First-principles data

According to DFT-PBE, layered hexagonal aluminium nitride (input structure in space group P63/mmc) (remark: without LO-TO splitting) has a top optical phonon of 677 cm⁻¹. Experiment gives AlN (F-43m) a highest zone-centre phonon of 646 cm⁻¹ (film, infrared spectroscopic ellipsometry).

According to MACE-MPA-0+D3(BJ) (machine-learned potential), YScHf$_2$O$_7$ (C2) (remark: without LO-TO splitting) has a top optical phonon of 816 cm⁻¹.

At the DFT-r2SCAN level, GaAlN$_2$ (P3m1) (remark: without LO-TO splitting) shows a top optical phonon of 720 cm⁻¹.

According to MACE-MPA-0 (machine-learned potential), NiCu2Al (R3m) (remark: without LO-TO splitting) has a top optical phonon of 318 cm⁻¹.

According to DFT-PBEsol, hexagonal-diamond germanium (P6$_3$/mmc) (remark: without LO-TO splitting) has a top optical phonon of 290 cm⁻¹. Experimentally, it has a highest zone-centre phonon of 299 cm⁻¹ (4-layer polytype, powder, Raman).

According to PET-OMat-S (machine-learned potential), Hg₃SSeTe (Imm2) (remark: without LO-TO splitting) has a top optical phonon of 140 cm⁻¹.

According to PBEsol+D3(BJ), AlGaZnO$_4$ (R3m) (remark: without LO-TO splitting) has a top optical phonon of 748 cm⁻¹.

According to MACE-MPA-0 (machine-learned potential), Zr$_2$Ta$_3$C$_2$N$_3$ (I4mm) (remark: without LO-TO splitting) has a top optical phonon of 545 cm⁻¹.

At the DFT-r2SCAN level, B2 PdAl (Pm-3m) (remark: without LO-TO splitting) shows a top optical phonon of 239 cm⁻¹.

According to SevenNet-0+D3(BJ) (machine-learned potential), Ga$_4$AlP$_5$ (R3m) (remark: without LO-TO splitting) has a top optical phonon of 392 cm⁻¹.

According to DFT-PBEsol, AlBN$_2$ (Pmc2$_1$) (under uniaxial strain of +1% in the [100] direction) (remark: without LO-TO splitting) has a top optical phonon of 1008 cm⁻¹.

According to DFT (LDA), Ge$_5$Si$_3$ (P3m1) (under biaxial strain of +1.5% in the (0001) plane) (remark: without LO-TO splitting) has a top optical phonon of 403 cm⁻¹.

At the PET-OMat-S (machine-learned potential) level, CrReS$_4$ (P2/m) (remark: without LO-TO splitting) shows a top optical phonon of 423 cm⁻¹.

According to DFT-PBE, chalcopyrite beryllium silicon nitride (+2.4% [001] uniaxial strain, lateral dimensions fixed) (remark: without LO-TO splitting) has a top optical phonon of 847 cm⁻¹.

According to DFT-PBE, KMgSb (P4/nmm) (-1% biaxial strain in the (001) plane) (remark: without LO-TO splitting) has a top optical phonon of 264 cm⁻¹.

According to DFT-PBE, HfNbC$_2$ (P4/mmm) (remark: without LO-TO splitting) has a top optical phonon of 618 cm⁻¹.

At the DFT-PBE level, titanium monosilicide (Cmmm) (-3.6% [001] uniaxial strain, lateral dimensions fixed) (remark: without LO-TO splitting) shows a top optical phonon of 390 cm⁻¹.

At the GFN1-xTB (tight binding) level, In$_2$PAs (P-4m2) (ε$_{biax}$ = +2.25% in the (001) plane, all other strains zero) (remark: without LO-TO splitting) shows a top optical phonon of 302 cm⁻¹.

At the DFT-r2SCAN level, RbZn$_4$As$_3$ (P4/mmm) (under biaxial strain of +1.5% in the (001) plane) (remark: without LO-TO splitting) shows a top optical phonon of 224 cm⁻¹.

At the CHGNet 0.3.0+D3(BJ) (machine-learned potential) level, YAl$_2$N$_3$ (P3m1) (remark: without LO-TO splitting) shows a top optical phonon of 760 cm⁻¹.

According to DFT-PBE, Ba$_4$HgCdSn$_2$ (R-3m) (remark: without LO-TO splitting) has a top optical phonon of 89 cm⁻¹.

At the DFT-PBE level, rock-salt lanthanum monoselenide (Fm-3m) (remark: without LO-TO splitting) shows a top optical phonon of 177 cm⁻¹.

According to CHGNet 0.3.0 (machine-learned potential), Be2RuPt (P4/mmm) (remark: without LO-TO splitting) has a top optical phonon of 386 cm⁻¹.

According to PET-OMat-S (machine-learned potential), CaMnAsBr (Pmm2) (remark: not the ground state; without LO-TO splitting) has a top optical phonon of 288 cm⁻¹.